chalcopyrite BeSiAs2 (I-42d) | an optimally tuned hybrid with spin-orbit coupling | calculated bandgap: 1.71 eV
LiGa6Si (Cmc2_1) | DFT-HSE06 | calculated bandgap: 1.27 eV
Ag2Hg3Ga2S2Cl6 (P-1) | HSEsol | calculated bandgap: 3.08 eV
Nb4MoGe2P (I4/mcm) | DFT-r2SCAN | calculated bandgap: 0.00 eV
Cs2AgVSe4 (Fddd) | DFT-HSE06 | calculated bandgap: 2.01 eV
FeOBr (Pmmn) | r2SCAN+U | calculated bandgap: 1.66 eV
NaCl-type BaS | DFT-HSE06 | calculated bandgap: 3.14 eV; vs lab value: band gap = 3.88 eV
ordered CaIn2As1.5P0.5 (P3m1) | G0W0 with spin-orbit coupling | calculated bandgap: 0.87 eV
Cu3VTeS3 (R3m) | DFT-HSE06 | calculated bandgap: 1.62 eV
Rb2AgAlSb2 (Ibam) | r2SCAN+rVV10 | calculated bandgap: 1.20 eV
Cs2CuP (Cmcm) | DFT-HSE06 | calculated bandgap: 1.63 eV
Ra4Ba4PtHf7O24 (P-3m1) | DFT-HSE06 | calculated bandgap: 4.48 eV
K8SnBi4 (Fd-3m) | DFT-HSE06 (remark: without spin-orbit coupling) | calculated bandgap: 0.43 eV
D019 Fe3Sn (P63/mmc) | DFT-r2SCAN | calculated bandgap: 0.00 eV
La2AuGe3 (Imm2) | DFT-r2SCAN | calculated bandgap: 0.00 eV
Lu6HfO11 (Cmc2_1) | PBE0 | calculated bandgap: 6.13 eV
SrHfZr2N4 (R3m) | DFT-r2SCAN | calculated bandgap: 0.00 eV
Bi2Ti2O7 (Fd-3m) | DD-RSH-CAM with spin-orbit coupling | calculated bandgap: 3.79 eV; vs lab value: band gap = 3.0 eV
IrBe2 (Fddd) | r2SCAN+rVV10 | calculated bandgap: 0.00 eV
BiCdO2Br (Pnma) | HSE06+D3 | calculated bandgap: 3.49 eV; vs lab value: BiCdO2Br (alloy, I4/mmm): band gap = 2.76 eV (nanostructure, diffuse reflectance)
tetragonal rutile VO2 | SCAN | calculated bandgap: 0.00 eV; vs lab value: VO2 (phase not stated): band gap = 0.67 eV (semiconducting state, below transition)
HoSc2Fe9 (R-3m) | DFT-r2SCAN (remark: 4f levels left out) | calculated bandgap: 0.00 eV
W2Si3O12 (C2/c) | an optimally tuned hybrid with spin-orbit coupling | calculated bandgap: 5.76 eV
NaCaSnBrCl4 (P2_1/c) | DFT-HSE06 | calculated bandgap: 4.14 eV
stibnite-type BiSbSe3 | DFT-HSE06 | calculated bandgap: 1.34 eV
ScZr2TaO8 (P-1) | DFT-HSE06 | calculated bandgap: 4.88 eV
Ag2Hg5GeS8 (I-4m2) | DFT-HSE06 | calculated bandgap: 0.68 eV
Sc7O2N5 (R-3m) | DFT-r2SCAN | calculated bandgap: 0.00 eV
LiGaTiGeO6 (P1) | DFT-r2SCAN | calculated bandgap: 3.45 eV
kesterite Ag2ZnSnTe4 | DFT-HSE06 | calculated bandgap: 0.88 eV
LiMg2AlSe4 (I-42m) | DFT-HSE06 | calculated bandgap: 3.83 eV
PdGeO4 (P2/m) | DFT-HSE06 | calculated bandgap: 1.29 eV